{"formula": "tetragonal dilithium molybdate", "sg": "#82", "xc": "HSE06 hybrid DFT", "computed least direct gap [eV]": 5.88}
{"formula": "monoclinic HLuMn₂O₆", "sg": "#8", "xc": "r2SCAN meta-GGA", "formation energy [eV per atom]": -2.4}
{"formula": "Na2RuTaO6", "sg": "P21/m", "xc": "r2SCAN meta-GGA", "volume [Å³ per atom]": 11}
{"formula": "LiFeIn2O5", "sg": "P3m1", "xc": "r²SCAN+U", "computed band gap [eV]": 2.1}
{"formula": "hexagonal octalithium silicate", "sg": "#185", "xc": "the RPA on the volume (on PBEsol's orbitals)", "volume by the RPA [Å³ per atom]": 8.97, "measured": "volume 9.03 Å³/atom (diffraction)"}
{"formula": "ε-thulium sesquisulfide", "xc": "r2SCAN meta-GGA", "remark": "4f moments left out", "magnetic moment [μB per atom]": 0.0}
{"formula": "RaTiO3", "sg": "Cmcm", "xc": "r²SCANh", "volume [Å³ per atom]": 19}
{"formula": "orthorhombic AuBa₂Ge₃", "sg": "#69", "xc": "r2SCAN meta-GGA", "computed band gap [eV]": 0.0}
{"formula": "tetragonal Ag₂FeI₄", "sg": "#121", "xc": "r²SCAN+U+rVV10", "formation energy [eV per atom]": -0.3}
{"formula": "KNH2", "sg": "P21/m", "xc": "r2SCAN meta-GGA", "magnetic moment [μB per atom]": 0.0}
{"formula": "orthorhombic lithium orthotitanate", "sg": "#23", "xc": "r²SCANh", "volume [Å³ per atom]": 10}
{"formula": "LaMgPd", "sg": "P-62m", "xc": "r²SCAN+rVV10", "formation energy [eV per atom]": -0.6}
{"formula": "hexagonal HfPt₂Sn", "sg": "#194", "xc": "r2SCAN meta-GGA", "volume [Å³ per atom]": 19}
{"formula": "monoclinic Li₅Ni₂O₈Sb", "sg": "#12", "xc": "r²SCAN+U", "density [g/cm³]": 4.73, "energy above competing phases [meV/atom]": 28}
{"formula": "Mn4Fe2GaGe", "sg": "P-4m2", "xc": "r2SCAN meta-GGA", "volume [Å³ per atom]": 13}
{"formula": "monoclinic (H₃O)Cl₃·H₂O", "sg": "#7", "xc": "r2SCAN meta-GGA", "formation energy [eV per atom]": -0.8}